Calculated properties

Crystal	Space group	System	Method	Remark	E_form [eV per atom]	measured
As3 Ga2 In4 P3	#8	-	PET-MAD-S 1.6 (machine-learned potential)	-	-0.4	-
C1 Ge7	#8	-	MACE-MPA-0 (machine-learned potential)	-	0.3	-
GeF2	P42/mnm	-	DFT-LDA	doubtful: it includes the strain energy of another functional's geometry	-2.1	GeF2 (P212121): formation enthalpy -157.35 kcal/mol (298 K)
B1 Mn2 Ta3	#213	-	DFT (PBE)	-	0.0	-
Au3 In1 S2	#51	-	PBEsol+D3(BJ)	doubtful: it includes the strain energy of another functional's geometry	0.1	-
In2CrMnO6	P21/c	-	PBE+U	-	-2.0	-
cadmium sulfide	#152	-	DFT (PBE)	-	-0.5	CdS (ZnS type): formation enthalpy -162 kJ/mol
Ta4C3	R3m	-	DFT (PBEsol)	-	-0.6	-
zinc metasilicate	#44	initial space group Cm	MACE-MPA-0 (machine-learned potential)	-	-2.2	ZnSiO3 (phase not stated): formation enthalpy -1260 kJ/mol (298 K)
Hf1 O5 W1	#26	-	DFT (PBEsol)	doubtful: it includes the strain energy of another functional's geometry	-2.7	-
Ge3 O9 Ti1 Zr2	#38	-	r²SCAN+rVV10	doubtful: it includes the strain energy of another functional's geometry	-2.5	-
Hg1 Pb1 Se1 Te1	#156	-	DFT (PBEsol)	-	-0.1	-
In3B5N8	P3m1	-	DFT-LDA	doubtful: it includes the strain energy of another functional's geometry	-0.1	-
Co3 Fe1 Si4	#146	-	DFT (PBEsol)	-	-0.7	-
Sn7Si5	P3m1	-	SCAN	doubtful: it includes the strain energy of another functional's geometry	0.2	-
HfVO4	P21/c	-	DFT (PBEsol)	-	-2.9	-
C2 Hf3 Sn1	#164	-	DFT (r2SCAN)	-	0.1	-
Cu2PbNP	P4/mmm	-	RPBE+D3	doubtful: it includes the strain energy of another functional's geometry	0.5	-
Bi1 Hg6 P1	#187	-	DFT-LDA	doubtful: it relaxed to a cell whose proportions differ from the given one's by over 8%	0.2	-
lanthanum scandate	#164	-	DFT (PBEsol)	doubtful: it includes the strain energy of another functional's geometry	-3.4	-
Ta3 W5	#47	-	DFT (r2SCAN)	-	-0.1	-
Mo2 Se6 Zr1	-	freestanding sheet	PET-OMAD-S (machine-learned potential)	-	-0.8	-
Al1 Co1 Cu1 Ni1	#119	-	DFT (PBE)	doubtful: it includes the strain energy of another functional's geometry	-0.2	-
O8 Rh1 Ta3	#10	-	DFT (PBE)	-	-2.3	-
lithium fluoride	#221	-	DFT (PBEsol)	-	-2.7	LiF (Fm-3m): formation enthalpy -144.7 kcal/mol (298 K)
SnGe2O6	C222	-	MACE-MPA-0+D3(BJ) (machine-learned potential)	-	-1.7	-
Ga2 O6 Sn1 Zn1	#187	-	MACE-MPA-0 (machine-learned potential)	-	-1.5	-
RuAsP	Pmn21	-	DFT (PBEsol)	-	-0.6	-
BiTe	P63/mmc	-	PBE+D3(BJ)	-	0.2	BiTe (P-3m1): formation enthalpy -34 kJ/mol (298 K, EMF of concentration cells)
Cl2 Cs1 Rb1	#164	-	DFT (PBEsol)	-	-2.0	-
ZrTa	P4/mmm	-	TPSS	-	0.2	-
In1 La1 Pt1	#189	-	PET-MAD-S 1.6 (machine-learned potential)	-	-1.1	-